Calculated properties

Formula	Symmetry	System	Method	Remark	Net moment [μB per atom]	lab value
cubic SrRuO3	Pm-3m	-	r²SCAN	-	0.4	SrRuO3 (orthorhombic): saturation moment per atom 0.28 μB (low temperature)
TiV3O6	R3	under biaxial strain of +1% in the (0001) plane, other dimensions fixed	r²SCAN	-	0.2	-
PtCoCuAl	Pmmm	pressurized to 9 GPa	PBEsol	-	0.2	-
CrMoN2	P-6m2	lattice parameters set to TiMoN2 values	PBEsol	-	0.3	-
TlCrS2O8	P321	-	PBE+U	-	0.0	-
Fe3O4	Fd-3m	-	TPSS	not the ground state	0.9	saturation moment per atom 0.586 μB (magnetite, 0 K)
Mn2PtNi9	P4/mmm	-	WC	-	0.9	-
Pr2CdTiO6	Fm-3m	lattice parameters set to Pr2CoTiO6 values	r²SCAN	-	0.4	-
B2 CoFe	Pm-3m	-	r²SCAN	-	2.4	saturation moment per atom 2.35 μB (CuZn type, 0 K, ordered state)
MnCuTi2O6	R3	-	PBEsol	-	0.4	-
CuNdO2	I41/amd	-	PBE	-	0.7	-
CdMnSe2	Pm	-	PBEsol	-	0.0	-
Fe3Al	Fm-3m	-	LDA	-	1.2	saturation moment per atom 1.3 μB
PbCo2GeO6	P4mm	on the lattice of PbTi2GeO6	rev-vdW-DF2	-	0.5	-
TiFe2Co2Ni7	P-4m2	on the lattice of MnFe2Co2Ni7	MS2	-	1.1	-
BaYMn2O5	P4/mmm	uniaxial strain ε = -2.4% along [001]	PBEsol	not the ground state	0.8	unstrained BaYMn2O5 (P4/nmm): saturation moment per atom 0.1056 μB (powder, magnetization)
SrCaRu2O6	I-42m	(001) plane strained biaxially by +0.5%	PBE	-	0.4	-
Li2CoGeO4	P2/m	uniaxial [010] strain of +2%, laterally clamped	PBEsol	-	0.4	-
K6TiCr2F18	P321	-	r²SCAN	-	0.1	-
LaPtMnGe2	P4/nmm	-	PBE	-	0.0	-
MnS	P4/nmm	pressurized to 2 GPa	PBEsol	-	0.6	-
MnFe2Pt	Pmm2	uniaxial [010] strain of +3%, laterally clamped	PBE	-	2.4	-
SrV2Bi2O7	R32	-	PBE+U	-	0.0	-
MgY2Fe2	P4/mbm	-	PBE	-	0.7	-